DFT results

When MgTe2O5 [Pbcn] is calculated with r²SCAN, the volume is 14.6 Å³/atom. In the lab, MgTe2O5 (Pbcn) shows a volume of 14.44 Å³/atom (295 K, diffraction).
When cubic cesium sodium iron chloride is calculated with r²SCAN, the volume is 27.9 Å³/atom. Experimentally, it has a volume of 27.64 Å³/atom (300 K, diffraction).
We ran HSE06+D3 on cubic strontium titanate [Pm-3m, cubic] and found that its volume is 11.5 Å³/atom. Experimentally, SrTiO3 (Pm-3m) has a volume of 11.91 Å³/atom (diffraction).
We ran AM05 on MnGa4 [Im-3m] and found that its volume is 16.8 Å³/atom.
When BaCoF4 [Cmc21] is calculated with r2SCAN+D4, the volume is 14.7 Å³/atom. In experiments on BaCoF4 (Cmc21), the volume is 15.11 Å³/atom (296 K, diffraction).
We ran vdW-DF2 on KSb [P21/c] and found that its volume is 41.0 Å³/atom. In experiments on KSb (P21/c), the volume is 37.95 Å³/atom (diffraction).
We ran vdW-DF3-opt2 on Na2Ti2As2O [I4/mmm, tetragonal] and found that its volume is 17.7 Å³/atom.
We ran r2SCAN-L on rock-salt barium telluride [Fm-3m, cubic] and found that its volume is 43.5 Å³/atom. As measured, it has a volume of 42.62 Å³/atom (diffraction).
When rhombohedral B4C [R-3m] is calculated with r2SCANh, the volume is 7.3 Å³/atom.
When silver tungstate [Pnn2, orthorhombic] is calculated with r2SCAN+rVV10, the volume is 13.1 Å³/atom.
We ran PBE+D3 on Li2In2GeSe6 [Cc, monoclinic] and found that its volume is 25.1 Å³/atom. In the lab, Li2In2GeSe6 (Cc) shows a volume of 25.68 Å³/atom (296 K, diffraction).
We ran PBE+D3 on manganese germanium diphosphide [I-42d, tetragonal] (remark: D3 may have made this false) and found that its volume is 19.4 Å³/atom.
We ran PBE0 on CrB-type PrNi and found that its volume is 22.4 Å³/atom. As measured, it has a volume of 22.06 Å³/atom (diffraction).
When half-Heusler MnNiSb [F-43m, cubic] is calculated with HSE06+D3, the volume is 16.6 Å³/atom. Measurements on it find a volume of 17.16 Å³/atom (diffraction).
We ran AM05 on Pr2Te4O11 [C2/c, monoclinic] and found that its volume is 15.7 Å³/atom. Experimentally, Pr2Te4O11 (C2/c) has a volume of 14.89 Å³/atom (diffraction).
We ran PBE+D3 on monoclinic strontium chromate and found that its volume is 14.5 Å³/atom. Experimentally, it has a volume of 14.26 Å³/atom (diffraction).